r2SCAN, of the electrons alone, at long wavelengths run on Ba2Nb2O7 [P-1] finished: birefringence = 0.037, refractive index = 1.822
HSEsol run on Zn₂GeS₄ [I4̄] finished: formation energy = -0.71 eV per atom
DFT (r2SCAN) run on Ba₂Bi₂O₂Te₃ [C2/m], (201̄) face finished: ionization potential = 5.13 eV
r2SCAN with spin-orbit coupling run on CdSnSb2 [I-42d] finished: inversion energy by r2SCAN (negative if inverted) = -0.32 eV
hybrid DFT (HSE06) run on CaO₂ [I4/mmm] finished: volume = 12.2 Å³ per atom
DFT (r2SCAN) run on chalcopyrite LiAlTe₂ finished: volume = 30.2 Å³ per atom
Boltzmann equation in r2SCAN+U run on VSiO₃ [C2/c] finished: share of the lattice thermal conductivity that is tunnelling between modes at 300 K by the Boltzmann equation in r2SCAN+U = 1.84 %, mean width of the phonons, as a share of their frequency, at 300 K by the Boltzmann equation in r2SCAN+U = 0.70 %
Boltzmann equation in the hybrid HSE06, with Ag's mass set to 197 run on Ag₃SnP₇ [P2₁/m], temperature: 300, mass of: Ag, mass: 197.0 finished: share of the lattice thermal conductivity that is tunnelling between modes at 300 K by the Boltzmann equation in HSE06, with one element's mass changed = 3.60 %, share of the heat-carrying phonons' scattering that is by four-phonon collisions at 300 K by the Boltzmann equation in HSE06, with one element's mass changed = 9.2 %, free path beyond which half of the heat is carried at 300 K by the Boltzmann equation in HSE06, with one element's mass changed = 71.9 nm, lattice thermal conductivity along a at 300 K by the Boltzmann equation in HSE06, with one element's mass changed = 2.23 W/(m K), lattice thermal conductivity along b at 300 K by the Boltzmann equation in HSE06, with one element's mass changed = 2.04 W/(m K), lattice thermal conductivity along c at 300 K by the Boltzmann equation in HSE06, with one element's mass changed = 2.08 W/(m K)
r2SCAN+rVV10 run on Cu5Si2 [Cmcm], (151) surface finished: surface energy = 1.30 J/m²
r2SCAN+rVV10 run on Tl2MgSnTe4 [I-42m], (110) surface finished: surface energy = 0.30 J/m²
DFT (r2SCAN) run on Hf₂TiC₂ [C2/m], (010) face finished: surface energy = 1.83 J/m²
DFT (r2SCAN) run on CeBN [Cmcm] finished: shear modulus = 116 GPa, Young's modulus = 279 GPa
PBEsol, from the optical spectrum run on NaCd₂ [P6/mmm], wavelength: 633, thickness: 10 finished: plasma energy of the free electrons = 7.03 eV
r2SCAN+rVV10 run on Hf₂CuSi₄ [Cmcm], (131) face finished: surface energy = 2.14 J/m²
DFT (r2SCAN) run on La₂Be₂O₅ [C2/c], (001) face finished: surface energy = 1.32 J/m²
DFT (r2SCAN) run on Cu₂FeGeS₄ [I4̄2m] finished: bulk modulus = 83 GPa
DFT (r2SCAN) run on AgGaCr₄S₈ [F4̄3m], (110) face finished: surface energy = 0.90 J/m²
r2SCAN+rVV10 run on HgIn₂Te₂ [P2₁/m], (001) face finished: work function = 4.45 eV
r2SCAN with independent particles and r2SCANh's gap run on TiGeO4 [Cmmm], gap: own, wavelength: 589, thickness: 500 finished: spread of the onset of absorption between polarisations = 0.57 eV, absorption coefficient at 589 nm = 0.00 per μm, limiting solar efficiency of a film 500 nm thick = 2.2 %, electronic permittivity by independent particles = 4.95
hybrid DFT (HSE06) run on Sr₂(CN₂)F₂ [P3̄m1] finished: theoretical least direct gap = 4.97 eV, density = 3.55 g/cm³, energy above competing phases = 6 meV/atom
DFT (r2SCAN) run on In₆Sn [R3̄], (101̄0) face (remark: perhaps lowered by a distortion) finished: surface energy = 0.35 J/m²
hybrid DFT (HSE06) run on orthorhombic BaNb₂O₆ [C222₁] finished: theoretical band gap = 4.45 eV [experiment: band gap 3.84 eV (powder, diffuse reflectance)]
PBE0, of the electrons alone, at long wavelengths run on BaSr3O4 [Pm-3m] finished: birefringence = 0.000, refractive index = 1.855
Boltzmann equation in r2SCAN, with Rb's mass set to 2 run on RbSbTeO₆ [Imma], temperature: 300, mass of: Rb, mass: 2.0 finished: share of the lattice thermal conductivity that is tunnelling between modes at 300 K by the Boltzmann equation in r2SCAN, with one element's mass changed = 6.93 %, share of the heat-carrying phonons' scattering that is by four-phonon collisions at 300 K by the Boltzmann equation in r2SCAN, with one element's mass changed = 13.2 %, free path beyond which half of the heat is carried at 300 K by the Boltzmann equation in r2SCAN, with one element's mass changed = 46.5 nm, lattice thermal conductivity along a at 300 K by the Boltzmann equation in r2SCAN, with one element's mass changed = 9.90 W/(m K), lattice thermal conductivity along b at 300 K by the Boltzmann equation in r2SCAN, with one element's mass changed = 6.52 W/(m K), lattice thermal conductivity along c at 300 K by the Boltzmann equation in r2SCAN, with one element's mass changed = 5.59 W/(m K)